Task: estimate the PET-OMat-S (machine-learned potential) result for CrNiSe<sub>2</sub> (space group P-3m1) (ε_[1-100] = -0.8%, uniaxial).
Answer: energy relative to the unstrained cell 0.281 meV/atom and uniaxial stress, positive in tension -0.674 GPa

Q: What does DFT-r2SCAN give for W<sub>2</sub>MoO<sub>9</sub> (space group Cmmm) (remark: doubtful: it includes the strain energy of another functional's geometry)?
A: The energy of formation is -2.15 eV per atom.

Task: estimate the WC result for a freestanding sheet of germanium(IV) sulfide (GeS<sub>2</sub>).
Answer: electron affinity 4.15 eV

Q: What does DFT-HSE06 give for a freestanding sheet of hafnium diselenide (HfSe<sub>2</sub>)?
A: The electron affinity is 4.78 eV.

Task: estimate the PET-OMat-S (machine-learned potential) result for NbPtSi<sub>2</sub> (space group P4/mmm).
Answer: energy of formation -0.46 eV per atom

Q: What does DFT-r2SCAN give for SrAl<sub>2</sub>SnO<sub>6</sub> (space group R32) (remark: doubtful)?
A: The hole mass (harmonic mean over directions) is 2.175 m_e.

Task: estimate the DFT-PBEsol result for Fe<sub>3</sub>Co<sub>10</sub>Pt (space group P3m1).
Answer: lattice constant a 2.509 Å, lattice constant c 28.34 Å, density 10.23 g/cm³ and mean distance to the nearest neighbour 2.447 Å

Q: What does PET-OMat-S (machine-learned potential) give for CeZrNi<sub>4</sub> (space group F-43m) (under biaxial strain of -2% in the (001) plane)?
A: The volume is 14.6 Å³ per atom.

Task: estimate the HSEsol result for ordered Cd<sub>0.5</sub>Zn<sub>0.5</sub>O (space group P-4m2).
Answer: computed band gap 1.34 eV

Task: estimate the DFT-PBEsol result for BaCaHfZrO6 (space group I-4) (-0.5% biaxial strain in the (100) plane).
Answer: volume 13.5 Å³ per atom

Task: estimate the DFT-PBE result for Y3Ni7B2 (space group P63/mmc).
Answer: energy of formation -0.50 eV per atom

Q: What does rev-vdW-DF2 give for TiTaSe<sub>2</sub>Te<sub>2</sub> (space group P-6m2)?
A: The computed band gap is 0.00 eV.

Q: What does HSE06@PBE give for In<sub>5</sub>AlP<sub>6</sub> (space group P-4m2) (at 1.5 gigapascals)?
A: The computed band gap is 1.81 eV.

Q: What does SevenNet-0 (machine-learned potential) give for GeBiSbS<sub>4</sub> (space group I-4m2)?
A: The volume is 24.6 Å³ per atom.

Q: What does DFT-PBEsol give for Nb<sub>2</sub>WVO<sub>8</sub> (space group Pmmm)?
A: The lattice constant a is 2.880 Å, the lattice constant b is 6.770 Å, the lattice constant c is 6.861 Å, the density is 6.809 g/cm³ and the mean distance to the nearest neighbour is 1.985 Å.

Q: What does rev-vdW-DF2+U give for TaV3O8 (space group Cmmm)?
A: The density of states within about 0.4 eV of the Fermi level is 0.365 states/eV per atom, the spin polarisation near the Fermi level is 100 % and the largest spin moment on one atom is 1.465 μB.

Task: estimate the PET-OMat-S+D3(BJ) (machine-learned potential) result for ordered GaTe<sub>0.125</sub>Se<sub>0.875</sub> (space group P3m1).
Answer: elastic constant C44 8.89 GPa and Poisson's ratio (Hill average) 0.256

Task: estimate the PET-MAD-S 1.6 (machine-learned potential) result for Li2TaNbO6 (space group R3).
Answer: volume 11.1 Å³ per atom

Task: estimate the DFT-PBE result for ScTiC<sub>2</sub> (space group R-3m) (ε_[0001] = +1%, uniaxial).
Answer: density of states within about 0.2 eV of the Fermi level 0.445 states/eV per atom, mean Fermi velocity 5.492 10⁵ m/s, energy relative to the unstrained cell 0.902 meV/atom and uniaxial stress, positive in tension 2.704 GPa

Task: estimate the DFT-PBEsol result for zinc-blende mercuric selenide (fixed CdSe cell).
Answer: bulk modulus 58 GPa
As measured, unstrained HgSe (zincblende, F-43m) has a bulk modulus of 51.7 GPa.

Task: estimate the DFT (LDA) result for InGaAlP<sub>3</sub> (space group Imm2) (remark: doubtful: it includes the strain energy of another functional's geometry).
Answer: energy of formation -0.39 eV per atom

Task: estimate the CHGNet 0.3.0 (machine-learned potential) result for Ti<sub>2</sub>CN (space group R-3m) (under biaxial strain of -2% in the (0001) plane).
Answer: volume 9.7 Å³ per atom

Q: What does PBE+D3(BJ) give for ordered WS<sub>1.25</sub>Se<sub>0.75</sub> (space group Cm) (under biaxial strain of +2% in the (100) plane)?
A: The longest distance from W to its first shell of neighbours is 2.551 Å and the strain normal to the (100) plane is -0.681 %.

Q: What does DFT-PBE give for RuRhAl<sub>2</sub> (space group P4/mmm)?
A: The density of states within about 0.2 eV of the Fermi level is 0.413 states/eV per atom and the mean Fermi velocity is 5.627 10⁵ m/s.

Task: estimate the PET-OMat-S (machine-learned potential) result for TiVO<sub>3</sub> (space group R-3) (under biaxial strain of +1% in the (11-20) plane).
Answer: energy relative to the unstrained cell 1.630 meV/atom and mean in-plane stress, positive in tension 2.391 GPa

Task: estimate the MACE-MPA-0 (machine-learned potential) result for Na<sub>2</sub>Bi<sub>2</sub>SO<sub>3</sub> (space group Imm2).
Answer: volume 20.1 Å³ per atom

Q: What does MACE-MPA-0 (machine-learned potential) give for ScRe<sub>6</sub>Ge<sub>6</sub> (space group P6/mmm)?
A: The elastic constant C44 is 31.96 GPa, the Poisson's ratio (Hill average) is 0.383, the longitudinal speed of sound in a polycrystal is 4.695 km/s, the transverse speed of sound in a polycrystal is 2.045 km/s and the elastic Debye temperature is 272.9 K.

Q: What does PW91 give for GeSnO<sub>3</sub> (space group Amm2)?
A: The hole mass (harmonic mean over directions) is 1.800 m_e.

Task: estimate the LAK result for Pb2SSe (space group P4/mmm) (-2% uniaxial strain along [001]).
Answer: energy relative to the unstrained cell 4.478 meV/atom and uniaxial stress, positive in tension -2.487 GPa

Q: What does GW (G0W0@PBE) give for Sn2S3Se (space group P3m1) (+2% biaxial strain in the (0001) plane, other dimensions held)?
A: The computed band gap is 1.46 eV.

Task: estimate the HSE06@PBE result for β-silicon nitride (ε_[1-100] = +1.2%, uniaxial).
Answer: computed smallest direct gap 6.057 eV
In the lab, unstrained Si3N4 (cubic spinel, Fd-3m) shows a band gap of 4.8 eV (powder, soft X-ray absorption and emission spectroscopy).

Task: estimate the DFT-PBE result for BiAlO3 (space group Pmm2) (at 12 GPa).
Answer: change in volume -13.43 %